According to DFT (r2SCAN), Ba₂CsO₈TlV₂ [P2₁, No. 4] has a total magnetic moment per atom of 0.00 Bohr magnetons per atom.
According to hybrid DFT (HSE06), NaMg5CdInO8 [Immm] has a theoretical energy band gap of 4.32 eV.
According to r2SCAN+rVV10, As₄Hg₃O₈ [P2₁/c, No. 14] has a bulk modulus K of 31 GPa.
According to hybrid DFT (HSE06), BiLiO₂ [P2₁/c, No. 14] has a theoretical direct gap Eg^dir of 3.36 eV.
At the hybrid DFT (HSE06) level, Cu₂Nb₂O₁₂Ti₃ [P2₁/c, No. 14] shows a theoretical direct gap Eg^dir of 2.02 eV, a density of 4.68 g/cc and a formation energy with respect to competing phases of 31 meV/atom.
According to r2SCAN+U, O₅SiW [Cc, No. 9] has a bulk modulus K of 47 GPa.
At the DFT (r2SCAN) level, Tm₂O₃ (thulium oxide) [C2/m, No. 12] shows an average volume per atom of 12.9 Å^3/atom. Measurements on Tm2O3 (Ia-3) find a volume of 14.43 Å³/atom (diffraction).
At the hybrid DFT (HSE06) level, GdK₂S₄Sc [P2/m, No. 10] shows a theoretical energy band gap of 2.81 eV.
According to r2SCAN+U, LaCu2O4 [C2/c] (remark: the magnetic order is undecided) has a maximum on-site magnetic moment of 0.63 μB, a net magnetization of 0.14 T and an energy of the lowest non-ferromagnetic order relative to the ferromagnetic state of 1 meV per magnetic atom.
At the DFT (r2SCAN) level, O₆RuTiY [C2/m, No. 12] shows a total magnetic moment per atom of 0.00 Bohr magnetons per atom.
At the r2SCAN+rVV10 level, AsSbSc₂ [R3̄m, No. 166] shows a density of 5.26 g/cc, a formation energy with respect to competing phases of 18 meV/atom, a cohesive energy (E_coh) of 4.92 eV/atom and a density of states at the Fermi level of 0.15 per eV per atom.
According to DFT (r2SCAN), NNa₂Sr₂ [P3̄m1, No. 164] has a TDDFT absorption depth at 30.4 nm of 38.2 nm, a TDDFT absorption depth at 58.4 nm of 31.9 nm, a reflectivity at 30.4 nm (TDDFT) of 0.27 % and a reflectivity at 58.4 nm (TDDFT) of 0.60 %.
According to hybrid DFT (HSE06), Au₃GdO₆ [R3̄, No. 148] has a theoretical energy band gap of 2.68 eV.
At the r2SCAN+rVV10 level, IrTe3 [P21/c] shows a G of 21 GPa and an elastic modulus of 54 GPa.
At the r2SCANh level, AsPZn [Pna2₁, No. 33] (remark: without LO-TO splitting) shows a maximum zone-center phonon frequency (no LO-TO splitting) of 398 cm-1.
According to hybrid DFT (HSE06), chalcopyrite zinc tin arsenide has a theoretical direct gap Eg^dir of 0.67 eV, a density of 5.44 g/cc and a formation energy with respect to competing phases of -84 meV/atom. As measured, it has a band gap of 0.7 eV (polycrystal, thermal gap from Arrhenius slope of high-temperature conductivity) and a density of 5.53 g/cm³ (298 K, pycnometry).